First-principles data

orthorhombic Mg2PbSeTe2 (space group #44), +2% uniaxial strain along [010], other dimensions held by DFT-PBEsol -> calculated direct gap E_g,dir 1.607 eV
tetragonal LiPS4Zn (space group #82), at 2 GPa by DFT-r2SCAN -> volume per atom 20.2 Å3/atom [experiment: LiPS4Zn (I-4) at ambient pressure: volume = 20.96 Å³/atom (diffraction)]
rhombohedral Cr3O6Ti (space group #146) by vdW-DF-cx (remark: doubtful: it includes the strain energy of another functional's geometry) -> heat of formation -2.38 eV atom⁻¹
Pt2Cu3 (space group R-3m), +1% biaxial strain in the (11-20) plane by DFT-PBE -> volume per atom 13.8 Å3/atom
orthorhombic O4ScTa (space group #65) by DFT-PBEsol (remark: doubtful) -> m_e* 0.82 mₑ
Fe5CoNi4 (space group P2/m) by DFT-PBE -> total magnetic moment per atom 1.69 μB/atom
rhombohedral Co4NbTi (space group #166) by WC (remark: doubtful: it includes the strain energy of another functional's geometry) -> heat of formation -0.28 eV atom⁻¹
orthorhombic GeHfSiTa (space group #31) by PET-OMat-S (machine-learned potential) (remark: without LO-TO splitting) -> top zone-centre optical mode 398 cm-1
CuGaO2 (space group P4mm) by PBE+D3(BJ) -> unit-cell parameter a 3.937 Å, density ρ 5.559 g/cm^3, mean nearest-neighbour distance 1.996 Å [experiment: CuGaO2 (R-3m): density = 6.034 g/cm³ (X-ray)]
CoPt3GeSi3 (space group Pm) by SevenNet-0 (machine-learned potential) -> volume per atom 14.8 Å3/atom
rhombohedral GaInO6Y2 (space group #146), on the lattice of Sc2InGaO6 by DFT-PBEsol -> lowest optical-branch frequency at the BZ center (negative for an imaginary mode) 158.7 cm-1
defect chalcopyrite CdAl2Te4 (space group I-4) by DFT-HSE06 -> calculated direct gap E_g,dir 2.682 eV
WTe2, sheet by DFT-r2SCAN -> CBM depth below vacuum 3.75 eV
orthorhombic GeMgN2 (space group #33), +1% uniaxial strain along [010] by PET-OMat-S (machine-learned potential) -> volume per atom 12.1 Å3/atom
Cu2ZnSnS4 (space group I-4), -0.75% uniaxial strain along [001] by DFT-PBE -> volume per atom 20.6 Å3/atom [experiment: unstrained Cu2ZnSnS4 (I-4): volume = 20.02 Å³/atom (293 K, diffraction)]
tetragonal O6Pb2TiZr (space group #123) by HSEsol (remark: doubtful: the step to a band edge, which was taken from another method's bands, may not hold here) -> calculated bandgap 3.47 eV
WMo3S3Se5 (space group P3m1) by DFT (LDA) (remark: doubtful: the gap is so narrow that the bands may be inverted) -> m_e* 0.62 mₑ
Sc2Ga2Al3N7 (space group Cm) by PET-OMAD-S (machine-learned potential) -> K_0 216 GPa
orthorhombic AgCuNa2O4 (space group #38), +1% biaxial strain in the (100) plane by DFT-PBE -> volume per atom 15.0 Å3/atom
trigonal Al2As2GaP (space group #156), +1.5% uniaxial strain along [0001] by DFT (LDA) -> hole conductivity effective mass (directional harmonic mean) 0.156 mₑ
wurtzite GeSi by DFT-PBEsol -> K_0 82 GPa
ScRu2 (space group P63/mmc), +2.25% biaxial strain in the (10-10) plane, other dimensions held by DFT-r2SCAN -> density of states N(E) averaged over approximately E_F ± 0.4 eV 0.997 states/eV per atom, ΔE vs. the undeformed cell 20.17 meV/atom, mean in-plane stress (negative in compression) 8.744 GPa
19H-CSi (space group #156) by DFT-r2SCAN -> heat of formation -0.36 eV atom⁻¹ [experiment: CSi (phase not stated): formation enthalpy = -67 kJ/mol (298 K)]
Cu (space group Fm-3m), -0.8% biaxial strain in the (001) plane by MEAM (force field) -> ΔE vs. the undeformed cell 0.608 meV/atom, mean in-plane stress (negative in compression) -1.051 GPa
tetragonal CoMoRuTi3 (space group #99), -1% biaxial strain in the (001) plane by MACE-MPA-0 (machine-learned potential) -> ΔE vs. the undeformed cell 3.152 meV/atom, mean in-plane stress (negative in compression) -3.487 GPa
monoclinic O5SnW (space group #6) by DFT-PBE (remark: doubtful) -> m_e* 0.65 mₑ
monoclinic Mo2S3Se (space group #8) by r2SCAN+rVV10 (remark: doubtful: it includes the strain energy of another functional's geometry) -> heat of formation -0.97 eV atom⁻¹
rhombohedral InN4Sc2Y (space group #166), -3.6% uniaxial strain along [0001] by DFT-PBEsol -> hole conductivity effective mass (directional harmonic mean) 0.587 mₑ, ΔE vs. the undeformed cell 16.50 meV/atom, uniaxial stress (+ tensile, − compressive) -11.54 GPa
cubic Cl6Cs3Sc (space group #225) by AM05 -> volume per atom 37.9 Å3/atom [experiment: volume = 34.44 Å³/atom (293 K, diffraction)]
monoclinic O4VW (space group #14), spins ferromagnetic by DFT-PBE -> heat of formation -2.14 eV atom⁻¹
MoSSe, 2D slab by rSCAN -> m_e* 0.48 mₑ
rhombohedral CdMnSe2 (space group #166), +1.5% uniaxial strain along [0001] by DFT-PBEsol -> density of states N(E) averaged over approximately E_F ± 0.4 eV 0.151 states/eV per atom, largest local spin magnetic moment μ_spin 4.630 μ_B, ΔE vs. the undeformed cell 1.249 meV/atom, uniaxial stress (+ tensile, − compressive) 1.164 GPa